Simulation summary

Formula; Symmetry; System; Method; Result; experimental value
ordered W₀.₅Mo₀.₅S₂; -; freestanding sheet, uniaxial strain of +3.2% parallel to the shortest primitive vector, no Poisson relaxation; DFT (PBEsol); lowest Γ-point phonon frequency excluding acoustic modes (imaginary reported as negative) 141.7 cm⁻¹; -
Al3 B3 N5 P1; P3m1; under 2 GPa pressure; PBE+D3(BJ); "mass density 3.156 g/cm3; mean distance to the closest neighbouring atom 1.698 Å; minimum first-shell distance around N 1.432 Å; distance from N to its farthest first-shell neighbor 1.883 Å; relative change in volume ΔV/V_0 -20.83 %"; -
Mo7 Ta1; C2/m; -; RPBE; mean atomic volume 16.3 Å³ per atom; -
C1 Mo1; Fm3̄m; in the VC lattice; AM05; incompressibility 665 GPa; -
Cs1 F4 H2 K1; I422; (001)-plane biaxial strain: +2.4%; PET-OMat-S+D3(BJ) (machine-learned potential); "E_strained − E_unstrained 2.886 meV per atom; mean in-plane normal stress in the tension-positive convention 1.146 GPa"; -
SnSi3C4; R3m; -; DFT (PBEsol); E_form 0.88 eV per atom; -
Al10 Ti1 W1; P312; -1% strain applied along the [0001] axis; PET-OMAD-S (machine-learned potential); mean atomic volume 15.3 Å³ per atom; -
PtNiSi2; Pmn21; -; DFT (r2SCAN); density of states within about 0.2 eV of the Fermi energy 0.256 states/eV per atom; -
N2 Pb1 Ti1; P6̄m2; -; DFT (PBEsol); E_form 0.07 eV per atom; -
cubic KTaO₃; -; (001)-plane biaxial strain: -1%; DFT (PBE); calculated energy band gap 2.13 eV; unstrained KTaO3 (Pm-3m): band gap = 3.5 eV (powder, diffuse reflectance)
ordered In₀.₇₅Ga₀.₂₅N; Pm; +2% strain applied along the [010] axis; HSEsol; calculated energy band gap 1.00 eV; -
S3 Sb2; -; freestanding sheet; DFT (PBE); conduction-band effective mass 0.24 m_0; -
cubic BaZrO₃; Pm3̄m; (001) in-plane biaxial strain of +3%, no out-of-plane cell relaxation; GW (G0W0@PBEsol); calculated energy band gap 4.40 eV; unstrained BaZrO3 (Pm-3m): band gap = 5.1 eV (powder, UV-vis diffuse reflectance)
ordered Cd₀.₅Mg₀.₅Te; P3m1; -; GW (G0W0@PBE); calculated min. direct gap 2.061 eV; -
Mg1 Nb2 O6; Cmmm; -; DFT (PBE); E_form -2.71 eV per atom; Mg1 Nb2 O6 (Pbcn): formation enthalpy = -2576 kJ/mol (powder, DSC heat of reaction of MgO with Nb2O5)
C3 Nb2 W1; P3̄m1; (0001) in-plane biaxial strain of +2%, no out-of-plane cell relaxation; DFT (PBE); calculated energy band gap 0.00 eV; -